ordered In0.5Ga0.25Al0.25Sb (R3m)
functional: PBE
mean atomic volume: 33.3 Å³/atom

ideal β-cristobalite GeO2
functional: optB88-vdW
mean atomic volume: 21.4 Å³/atom
lab value: GeO2 (P42/mnm): volume 9.20 Å³/atom (diffraction)